Simulation summary

| compound | symmetry | system | functional | result | expt. |
|---|---|---|---|---|---|
| Ni7Co | R-3m | using the Fe7Co cell parameters | DFT-PBEsol | magnetization M 0.7 μB per atom | - |
| hexagonal CsMgCl3 | P63/mmc | - | DFT-r2SCAN | ρ_calc 3.087 g/cc; average nearest-neighbor distance 2.726 Å; lattice parameter a 7.289 Å; unit-cell parameter c 6.162 Å; avg. NN distance at the Mg site (6 neighbors) 2.495 Å | density = 3.07 g/cm³ (hexagonal, CsNiCl3 type, single crystal, directly measured density), a = 7.269, c = 6.187 Å |
| Rb2HgF6 | Fm-3m | under uniaxial strain of +1.6% in the [001] direction | PET-OMat-S (machine-learned potential) | volume per atom 20 A^3/atom | - |
| Cd3MgZn2Se5Te | Cm | [100]–[010] shear strain: +0.75% | DFT-r2SCAN | harmonic average of the effective mass of holes over crystal directions 0.308 m_e; strain-induced change in total energy 0.048 meV atom⁻¹; tangential stress 0.102 GPa | - |
| PbSrAsSbO6 | F-43m | - | WC | electron effective mass m* 0.25 m_e | - |
| Y6ScInN8 | P2/m | -0.5% isotropic strain within the (100) plane | DFT-PBEsol | volume per atom 14 A^3/atom | - |
| Au3Cd | I4/mmm | under uniaxial strain of +1% in the [110] direction | DFT-r2SCAN | volume per atom 18 A^3/atom | unstrained Au3Cd (P4/mmm): volume = 17.46 Å³/atom (diffraction) |
| NaTiSe4 | P2_1/c | +1% isotropic strain within the (010) plane | DFT (LDA) | volume per atom 23 A^3/atom | unstrained NaTiSe4 (P21/c): volume = 23.86 Å³/atom (diffraction) |